First-principles data

In the lab, BPS4 (alloy, Ibam) shows a band gap of 3.3 eV (UV-vis-NIR spectroscopy). With hybrid DFT (HSE06), we obtain for orthorhombic boron thiophosphate (No. 23) a calculated least direct gap of 3.26 eV and a calculated band gap with spin-orbit coupling of 3.09 eV. Calculations on BaLa4Cr4TiO15 (C2/c) with hybrid DFT (HSE06) yield a calculated band gap of 3.42 eV. Calculations on orthorhombic CrNiP<sub>2</sub> (No. 26) with DFT (r2SCAN) (remark: metallic, and in good metals electrons carry most of the heat) yield a bulk over shear modulus of 1.34, a longitudinal sound speed of 6.99 km/s, a transverse sound speed of 4.28 km/s, a mean sound speed of 4.72 km/s, a Debye temperature of 609 K and a minimum lattice thermal conductivity of 1.6 W/(m K). Calculations on Cs2Pm2PuS6 (C2/m) with r2SCAN+rVV10 yield an electron mass (along a) of 25 m_e.